With PBE+D3(BJ), we obtain for a freestanding sheet of HfZrS3Te (Cm, #8) (2-layer) (remark: doubtful) an electron work function of 5.05 eV.
With PBEsol, we obtain for ZrVP (Pnma, #62) a V/N of 14.9 Å3/atom. Experimentally, ZrVP (Pnma) has a volume of 15.39 Å³/atom (diffraction).
Calculations on Se substituting for P in Mg3P2 (Pn-3m) (12.5% Se) with PBEsol yield a calculated largest energy gap near the Fermi level of 0.337 eV and a calculated energy of the lowest unoccupied state relative to the highest occupied state of 0.000 eV. In the lab, undoped Mg3P2 (Ia-3) shows a band gap of 1.6 eV (approximate value).
With PET-OMat-S (machine-learned potential), we obtain for Ta5MoC6 (C2/m, #12) a V/N of 11.1 Å3/atom.
Calculations on the (1 0 0) surface plane of KNi2Se2 (I4/mmm, #139) (slab thickness = 7.7 Å) with LDA yield a calculated Eg of 0.00 eV. Measurements on bulk KNi2Se2 (I4/mmm) find a band gap of 0 eV (metallic, no gap).
Calculations on the (1 0 0) surface plane of pyrite-type palladium diselenide (slab thickness = 15.8 Å) with PW91 yield an electron work function of 4.88 eV. When PdSe2 (puckered pentagonal layered, Pbca) is measured, the work function is 4.88 eV (film, 20 layers, Kelvin probe force microscopy).
Calculations on O substituting for F (O(F)) in H4PF (P6_3mc, #186) (site fraction 1/6) with PBEsol0 (remark: doubtful) yield a calculated largest energy gap near the Fermi level of 3.796 eV.
Calculations on a thin film exposing the (110) face of MnCoPtNi (~8 Å thick, indexed on the ordered crystal's axes, outermost Mn replaced by Fe) with r2SCAN yield an electron work function of 5.02 eV.
Calculations on a freestanding sheet of 2H-tungsten disulphide (2-layer) with r2SCAN yield a harmonic average of the effective mass of holes over crystal directions of 0.952 m0.
Calculations on CdZnSnGeO6 (R3) with MACE-MPA-0 (machine-learned potential) yield a heat of formation of -1.62 eV/atom.
With LDA, we obtain for the (11-20) surface plane of InGaSbAs (P3m1, #156) (slab thickness = 8.5 Å) a specific surface energy of 0.39 J m-2.
With PBEsol, we obtain for the (010) surface of In4O3Te3 (Cm) (4.2 Å film) an ionisation energy of 5.65 eV.